Simulation summary

O1 P2 Sr3 (P4/mbm, #127), (100) slab
functional: DFT (r2SCAN)
γ_surf: 0.73 J/m²

In8W7Se14S8 (P-6)
functional: hybrid DFT (HSE06)
calculated energy gap: 0.88 eV

Li3Sr3MgGa5Al8N16 (P1)
functional: hybrid DFT (HSE06)
calculated direct gap Eg^dir: 3.43 eV
calculated band gap with SOC: 3.31 eV

Co3 Cu8 Ni1 (P-3m1, #164)
functional: DFT (r2SCAN)
maximum magnetic moment on an individual atom: 1.98 Bohr magnetons
μ_0M_s: 0.00 T
abs(P(EF)): 0.00 %
ferromagnetic stabilization energy relative to the lowest competing magnetic order: -16 meV per magnetic atom

O5 V2 (P42/m, #84)
functional: r2SCAN+U+rVV10
shear modulus: 53 GPa
Young modulus: 131 GPa

Ir3 Si2 (P-3m1, #164), neutral v_Ir, Ir-rich limit
functional: DFT (r2SCAN)
formation energy: 2.10 eV

Li17 N16 Zn15 (I-43m, #217), neutral v_N, N-rich limit
functional: DFT (r2SCAN)
formation energy: 1.00 eV

Ge3 Sc3 Ti2 (Pnma, #62), (011) slab
functional: DFT (r2SCAN)
WF: 3.49 eV

As1 Li1 O6 Te1 (P-31c, #163)
functional: r2SCAN+rVV10
bulk modulus B0: 90 GPa

W5RuOsIr5 (P2/m), (001) surface, slab: large
functional: RPBE
E_ads(N) from RPBE: -1.24 eV
E_ads(O) from RPBE: -0.47 eV
DFT-RPBE ΔΔE_ads(N − O): -0.78 eV

Ca1 Pa1 Sb2 (P4/mmm, #123)
functional: DFT (r2SCAN)
maximum magnetic moment on an individual atom: 0.90 Bohr magnetons
μ_0M_s: 0.00 T
abs(P(EF)): 0.00 %
ferromagnetic stabilization energy relative to the lowest competing magnetic order: -14 meV per magnetic atom

F6 K1 Na1 Rb1 Tl1 (P21/c, #14)
functional: DFT (r2SCAN)
formation energy per atom: -2.64 eV/atom

Cs2 Hf1 Mg3 Se6 (P21/c, #14)
functional: r2SCAN+rVV10
calculated energy gap: 2.22 eV

Fe1 Li1 O4 V1 (Pnma, #62)
functional: r2SCAN+U
ρ_calc: 3.78 g cm⁻³
ΔE vs. competing phases: 26 meV atom⁻¹

Br1 Pa1 S2 (Cmcm, #63)
functional: r2SCAN+rVV10
formation energy per atom: -1.70 eV/atom

GSO (Gd2SiO5)
functional: hybrid DFT (HSE06)
calculated direct gap Eg^dir: 6.63 eV
observed: band gap 5.95 eV

GdGa18B5N24 (P1), (23-2) surface
functional: DFT (r2SCAN)
γ_surf: 1.57 J/m²

Ge12 O48 Pb1 Si11 (C2, #5), (100) slab
functional: DFT (r2SCAN)
ionisation energy: 6.55 eV

Cs1 Pb1 Rb1 S3 (P-1, #2), (10-1) slab
functional: DFT (r2SCAN)
γ_surf: 0.19 J/m²

FeAlSi (Fdd2)
functional: DFT (r2SCAN)
ferromagnetic stabilization energy relative to the lowest competing magnetic order: 45 meV per magnetic atom

Fe4B (P-421c)
functional: DFT (r2SCAN)
formation energy per atom: 0.02 eV/atom

Ca3As2S6 (P-1), (1-10) surface, against: CdTe
functional: r2SCAN+rVV10
semilocal ionization energy: 4.58 eV
electron affinity Eea calculated with a semilocal XC functional: 2.30 eV

Ge1 Na1 Se3 Sr3 (I-43m, #217)
functional: r2SCANh
calculated direct gap Eg^dir: 2.29 eV
calculated band gap with SOC: 2.12 eV
ρ_calc: 4.15 g cm⁻³
ΔE vs. competing phases: 75 meV atom⁻¹

rock-salt MnN (Fm-3m, #225)
functional: DFT (r2SCAN)
Wulff-shape surface energy Σγ_hkl A_hkl/ΣA_hkl: 0.97 J/m²
elongation of the Wulff shape: 1.01
ECS sphericity: 0.81
formation energy ΔEf for a 5 nm crystallite: -0.505 eV/atom

H2 O4 Si1 Sr1 (Cc, #9), face: (0 1 0), atoms: as cut
functional: a search for surface states (r2SCAN)
calculated portion of the bandgap spanned by surface states: 1.28 eV
calculated extent of occupied surface states into the band gap: 0.18 eV
calculated extent of unoccupied surface states into the band gap: 1.10 eV

Be3 S2 Se1 (Pmn21, #31), H_i
functional: r2SCAN, against HSE06's band edges
donor transition level below the conduction band minimum: 1.76 eV
acceptor CTL w.r.t. VBM: 1.32 eV
distance of the deepest charge transition level from the closer band edge: 1.32 eV
formation energy of H_i⁺ at the VBM: 1.43 eV

Al1 Ba1 O6 Sb1 Sr1 (F-43m, #216)
functional: DFT (r2SCAN)
shear modulus: 111 GPa
Young modulus: 274 GPa

As4 Nb1 Ta3 (Pmm2, #25), (102) slab
functional: DFT (r2SCAN)
γ_surf: 2.14 J/m²

Se3 Te1 Zn4 (P3m1, #156)
functional: r2SCAN+rVV10
average volume per atom: 23.8 Å^3/atom

C4 Cr1 V3 (Pm-3m, #221), H_i
functional: DFT (r2SCAN)
remark: in a cell of 16 atoms
single-atom hydrogen binding energy in the host: -1.58 eV
relaxation volume of one H interstitial: 3.5 Å³

Mg8Al11Sn8As27 (I-4)
functional: r2SCAN+rVV10
total magnetic moment per atom: 0.00 μ_B/atom

KBaVO3(SeO3) (Pbcm)
functional: DFT (r2SCAN)
ρ_calc: 3.82 g cm⁻³
ΔE vs. competing phases: 34 meV atom⁻¹
atomization energy per atom: 4.98 eV/atom